Computed values

We ran WC on GaBP₂ (space group P3m1, No. 156) and found that its ΔHf is -0.15 eV/atom. When luzonite AlGa₃As₄ is calculated with PBEsol, the ΔHf is -0.34 eV/atom. When MgZn2O3 (space group I4/mmm) is calculated with SevenNet-l3i5 (machine-learned potential), the ΔHf is -1.77 eV/atom. We ran PBEsol on K₂CuBr₄ (space group P4/mmm, No. 123) and found that its ΔHf is -1.24 eV/atom. When YAlN2 (space group P3m1) is calculated with PBE (remark: doubtful: it includes the strain energy of another functional's geometry), the ΔHf is -1.19 eV/atom. We ran PW91 on Li₅Sn₂ (space group R-3m, No. 166) and found that its ΔHf is -0.42 eV/atom. Experimentally, Li5Sn2 (R-3m) has a formation enthalpy of -282 kJ/mol (δ). We ran MACE-MPA-0 (machine-learned potential) on MoRhCo2 (space group P4/mmm) and found that its ΔHf is -0.02 eV/atom. When Ta2CuAl (space group P4/mmm) is calculated with PBE, the ΔHf is -0.06 eV/atom. When AgIn (space group P3m1) is calculated with PET-OMat-S (machine-learned potential), the ΔHf is 0.03 eV/atom. When SbGaP2 (space group R3m) is calculated with PBEsol, the ΔHf is 0.06 eV/atom. We ran PBEsol on InAl₂P₂As (space group P3m1, No. 156) and found that its ΔHf is -0.38 eV/atom. We ran MACE-MPA-0 (machine-learned potential) on half-Heusler LiZnN and found that its ΔHf is -0.31 eV/atom. Measurements on it find a formation enthalpy of -137 kJ/mol (powder, high-temperature oxide melt drop solution calorimetry). When SiGe (space group Pmma) is calculated with LAK, the ΔHf is 0.03 eV/atom. We ran SCAN on BaMg2P2 (space group P-3m1) (remark: doubtful: it includes the strain energy of another functional's geometry) and found that its ΔHf is -1.12 eV/atom. We ran r2SCAN on WSiC₂ (space group P3m1, No. 156) and found that its ΔHf is 0.24 eV/atom. We ran r2SCAN+D3(BJ) on LiPbF₃ (space group Pm-3m, No. 221) (remark: doubtful: it includes the strain energy of another functional's geometry) and found that its ΔHf is -2.78 eV/atom. When AgI (space group Fm-3m, No. 225) is calculated with PBEsol, the ΔHf is -0.30 eV/atom. As measured, AgI (hexagonal, P63mc) has a formation enthalpy of -62 kJ/mol (298 K). We ran r2SCAN on Ta3NbC4 (space group Pm-3m) and found that its ΔHf is -0.73 eV/atom. When Rb3NaBr4 (space group Pm-3m) is calculated with PET-OMAD-S (machine-learned potential), the ΔHf is -1.75 eV/atom. When Cd₃PbF₈ (space group Pm-3m, No. 221) is calculated with PBEsol, the ΔHf is -2.21 eV/atom. We ran LDA on KScO2 (space group R-3m) and found that its ΔHf is -3.14 eV/atom. We ran PBE on SbGa2AlN4 (space group P-4m2) and found that its ΔHf is -0.20 eV/atom. When CdS (space group P6₃/mmc, No. 194) is calculated with revPBE+D3(BJ), the ΔHf is -0.68 eV/atom. Experimentally, CdS (greenockite, P63mc) has a formation enthalpy of -161.9 kJ/mol (298.15 K). We ran PBEsol on RbNa₂ (space group P-3m1, No. 164) and found that its ΔHf is 0.05 eV/atom. We ran r2SCAN on PbBe₂P₂ (space group P-3m1, No. 164) and found that its ΔHf is -0.17 eV/atom. When TiNb₃C₄ (space group Pm-3m, No. 221) is calculated with PBEsol, the ΔHf is -0.73 eV/atom. We ran LDA on RbTlO2 (space group R-3m) and found that its ΔHf is -1.29 eV/atom. When NaTlSe2 (space group R-3m) is calculated with MACE-MPA-0+D3(BJ) (machine-learned potential), the ΔHf is -0.58 eV/atom. We ran LDA on Cs₂SnBr₄Cl₂ (space group I4/mmm, No. 139) (remark: doubtful: it includes the strain energy of another functional's geometry) and found that its ΔHf is -1.61 eV/atom. We ran PBEsol on NbRuRhCu (space group P4mm) and found that its ΔHf is -0.20 eV/atom. We ran MACE-MPA-0 (machine-learned potential) on Tl₃TaO₄ (space group I-43m, No. 217) and found that its ΔHf is -1.67 eV/atom. We ran r2SCAN on RhPtCu₂ (space group P4/mmm, No. 123) and found that its ΔHf is 0.01 eV/atom.